Calculated properties

crystal, space group, case, theory, remark, computed smallest direct gap [eV], expt.
Ga6AsN5, No. 157, -, HSE06@PBE, -, 2.049, -
TaVO5 (tantalum vanadium oxide), No. 10, -, HSE06, -, 2.579, -
Na3TlF6 (sodium thallium fluoride), No. 225, -, HSE06, -, 5.410, -
SnGeSi2O8, Cmmm, "+1.6% biaxial strain in the (001) plane, other dimensions held", PBE, -, 1.842, -
corundum-type In2O3, R-3c, +1.2% biaxial strain in the (0001) plane, HSE06@PBE, -, 2.321, unstrained In2O3 (Ia-3): band gap = 2.61 eV
InGaPSb, R3m, -, PBE0, -, 1.363, -
La2LuAl3O9 (lanthanum lutetium aluminum oxide), No. 65, at 7.5 GPa, HSE06@PBE, -, 5.378, -
Li8HfO6 (lithium hafnium oxide), No. 148, "+3.6% biaxial strain in the (0001) plane, other dimensions held", HSE06@PBE, -, 6.749, -
LaCsNF, No. 160, -, PBE+D3(BJ), -, 1.739, -
cubic TiPbO3, -, started as Pmmm, PBEsol, doubtful, 1.561, -
ZrHf2S2Se4, -, "atomically thin sheet, -1% biaxial strain in its plane", HSE06@PBE, -, 1.533, -
GaAl3O6, R3, -0.75% biaxial strain in the (0001) plane, HSE06@PBE, -, 7.255, "GaAl3O6 (alloy, R-3c): band gap = 7.88 eV (film, XPS energy-loss onset)"
AlVO4 (aluminum vanadium oxide), No. 119, "+1% biaxial strain in the (100) plane, other dimensions held", PBE0, -, 2.503, -
Ga4Se3S, No. 160, +1.6% biaxial strain in the (0001) plane, PBE+D3(BJ), -, 0.595, -
Ge2Si, No. 44, at 2 GPa, HSE06, -, 1.718, -
InGa2N3 (indium gallium nitride), No. 156, +6.75% shear strain between [11-20] and [0001], GLLB-SC, -, 0.939, -
Ag2ClBr, No. 166, +3% biaxial strain in the (0001) plane, PBE, -, 0.726, -
NaO (sodium oxide), No. 189, -, PBE, -, 2.187, -
Al3GaP2As2, No. 6, +2% biaxial strain in the (001) plane, LDA, -, 1.272, -
RbCl, Pm-3m, -0.5% biaxial strain in the (110) plane, PBEsol+SOC, -, 5.002, "unstrained RbCl (NaCl type, Fm-3m): band gap = 8.2 eV"
Ga5AlAs6 (gallium aluminum arsenide), No. 156, "+2.4% biaxial strain in the (0001) plane, other dimensions held", PW91, -, 0.229, -
KLaSn2O6, Fm-3m, -, HSEsol, -, 2.658, -
Pb5Se4Te, No. 12, at 0.5 GPa, HSE06, -, 0.903, -
Si3CO8, C2, -, GW (G₀W₀@PBE), -, 8.926, -
Pb2SnTiO6 (lead tin titanium oxide), No. 14, -, HSE06, -, 2.676, -
Sn2S3Se, No. 8, +2.4% biaxial strain in the (100) plane, r2SCAN+rVV10, -, 1.126, -
CaCH2O3Cl, No. 12, -1% biaxial strain in the (001) plane, PBE+D3(BJ), -, 3.671, -
Cd3ZnTe4 (cadmium zinc telluride), No. 215, -, PBEsol, -, 0.751, -
antifluorite SnMg2, -, at 6 GPa, GW (G₀W₀@PBE), -, 2.545, SnMg2 (Fm-3m) at ambient pressure: smallest direct gap = 1.2 eV
Ti3SiO8, No. 12, -, GW (G₀W₀@PBE), -, 2.893, -
GeSiO4, No. 65, +1.6% biaxial strain in the (001) plane, GW (G₀W₀@PBE), -, 4.835, -
YScLa2O6, P21/c, -, PBEsol, -, 4.231, -